Calculated properties

Within r2SCAN meta-GGA, HfCoSi (F-43m) (lattice parameters set to VCoSi values) (remark: doubtful) is found to have a magnetic moment per atom of 0.30 μB per atom. CoNi4Pd5 (P-6m2) (lattice parameters set to CoNi4Cu5 values) was studied in DFT (PBEsol), where its magnetic moment per atom equals 0.59 μB per atom. hcp Co was studied in DFT (PBEsol), where its magnetic moment per atom equals 1.58 μB per atom. When it is measured, the saturation moment per atom is 1.715 μB (single crystal, Magnetic balance from -183 degC up). Within revPBE, CaRuO3 (I4/mcm) (lattice parameters set to SrRuO3 values) is found to have a magnetic moment per atom of 0.38 μB per atom.